Computed values

1. RuCu<sub>2</sub>Al (space group Fm-3m), on the lattice of ZrCu2Al: r2SCAN meta-GGA density of states within about 0.2 eV of the Fermi energy 0.695 states/eV per atom, mean carrier speed at the Fermi energy 3.462 10⁵ m/s, Drude ħω_p (rms average over x, y and z) 4.351 eV, ⟨ρλ⟩ (orientational average) 10.98 10⁻¹⁶ Ω m²
2. HfPtSi (space group F-43m): DFT-LDA CBM effective mass 1.06 m_e
3. AlBNAs (space group R3m), +0.8% biaxial strain in the (10-10) plane: GGA-PBEsol lowest optical-branch frequency at the BZ center (negative for an imaginary mode) 152.3 1/cm
4. zinc-blende ZnSe (space group F-43m), +2% biaxial strain in the (001) plane: AM05 cell volume per atom 23.5 Å³ per atom; vs experiment: unstrained ZnSe (F-43m): volume = 22.76 Å³/atom (diffraction)
5. GaBNP (space group P3m1), +3% biaxial strain in the (0001) plane: r2SCAN meta-GGA cell volume per atom 12.5 Å³ per atom
6. sodium yttrium sulfide (NaYS<sub>2</sub>) (space group R-3m): GGA-PBEsol calculated VBM–CBM gap 2.14 eV; vs experiment: NaYS2 (R-3m): band gap = 4.01 eV (doped, band edge in photoluminescence excitation)
7. InAlN<sub>2</sub> (space group R-3m): revPBE calculated VBM–CBM gap 1.95 eV; vs experiment: Al0.5In0.5N (alloy, wurtzite, P63mc): optical gap = 2.56 eV (film, sputtered on sapphire, degenerate n-type 10^20-10^21 cm-3, Burstein-Moss shifted)
8. Ir<sub>2</sub>RhPt (space group I4/mmm): r2SCAN meta-GGA elastic stiffness coefficient c<sub>13</sub> 242.1 GPa, elastic stiffness coefficient c<sub>33</sub> 496.7 GPa, elastic stiffness coefficient c<sub>44</sub> 206.4 GPa, Drude ħω_p (rms average over x, y and z) 8.678 eV, intraband plasma frequency ω<sub>p</sub> (E ∥ ab) 8.762 eV, ω<sub>p</sub> ∥ c 8.507 eV
9. IrCuGa<sub>2</sub> (space group P4/mmm): r2SCAN+SOC density of states within about 0.2 eV of the Fermi energy 0.346 states/eV per atom, mean carrier speed at the Fermi energy 4.661 10⁵ m/s
10. Mo<sub>2</sub>SiP (space group P-6m2): r2SCAN meta-GGA ⟨ρλ⟩ (orientational average) 12.66 10⁻¹⁶ Ω m², ρλ figure of merit for basal-plane transport 12.57 10⁻¹⁶ Ω m², out-of-plane (c-axis) ρλ product 12.85 10⁻¹⁶ Ω m², ν<sub>H</sub> 0.253, speed of sound (longitudinal, polycrystalline) 7.391 km s⁻¹, speed of sound (shear waves, polycrystal) 4.253 km s⁻¹
11. rhombohedral Al4C3 (space group R-3m): HSEsol calculated direct gap E<sub>g</sub>,dir 2.897 eV
12. lead metaantimonate (PbSb<sub>2</sub>O<sub>6</sub>) (space group P-31m), at 12 GPa: vdW-DF-cx calculated VBM–CBM gap 1.59 eV; vs experiment: PbSb2O6 (P-31m) at ambient pressure: band gap = 3.54 eV (powder, UV-vis diffuse reflectance)
13. half-Heusler MgAuSn: PET-OMAD-S (machine-learned potential) (remark: without LO-TO splitting) highest-frequency Γ mode without LO–TO splitting 212 1/cm
14. B1 magnesia, -1.5% biaxial strain in the (001) plane: GGA-PBEsol bulk modulus 171 GPa; vs experiment: unstrained MgO (Fm-3m): bulk modulus = 159.9 GPa (isothermal, acoustic)
15. ilmenite-type magnesium metagermanate: SCAN calculated VBM–CBM gap 4.58 eV; vs experiment: MgGeO3 (Pbca): optical gap = 5.68 eV (polycrystal, 295 K, diffuse reflectance)
16. TiTaW<sub>2</sub> (space group P4mm): GGA-PBEsol (remark: without LO-TO splitting) highest-frequency Γ mode without LO–TO splitting 281 1/cm